Simulation summary

Formula  Symmetry  Functional  Computed band gap E<sub>g</sub> [eV]  measured
Au2PdIn3Sn6  Cm  r2SCAN  0.00  -
wurtzite InAs  P63mc  r²SCAN+D3(BJ)  0.18  InAs (wurtzite, P63mc): band gap = 0.44 eV (nanostructure, 300 K, polarized photocurrent spectroscopy)
RbScNiN2  P-4m2  r2SCAN  0.00  -
orthorhombic ZnGeN<sub>2</sub>  -  HSE06+D3(BJ)  2.95  band gap = 3.2 eV